Computed values

In the lab, bulk ZnP2 (beta, monoclinic, P21/c) shows a band gap of 1.6 eV (exciton optical spectroscopy). Within HSE06@PBE, the beta-ZnP2 (001) surface (#14) (film thickness 11.2 Å) is found to have a computed smallest direct gap of 0.858 eV.

Within PBE+D3, Pb at the Al position (site 4 of 4) in GaAl4As5 (#8) (sublattice concentration 1/20) (remark: doubtful) is found to have a net spin moment of the cell of 0.222 μB and a largest spin moment on one atom of 0.037 μB.